Q: What does r2SCAN meta-GGA give for P [I213]?
A: The atomic volume is 19.5 Å³ per atom.
As measured, P (Cmce) has a volume of 19.03 Å³/atom (293 K, diffraction).

Task: estimate the r2SCAN meta-GGA result for Ge2SiAs3 [C2/m] (no spin).
Answer: formation energy -0.04 eV atom⁻¹

Q: What does r2SCAN meta-GGA give for rhombohedral ordered Mg0.2Cd0.05Zn0.75Cu [No. 166]?
A: The D_calc is 7.84 g/cm^3, the formation energy with respect to competing phases is 57 meV atom⁻¹, the cohesion energy is 2.77 eV atom⁻¹ and the DOS at the Fermi level is 0.23 per eV per atom.

Q: What does optB86b-vdW give for rhombohedral LaSb3Te6 [No. 160]?
A: The atomic volume is 33.9 Å³ per atom.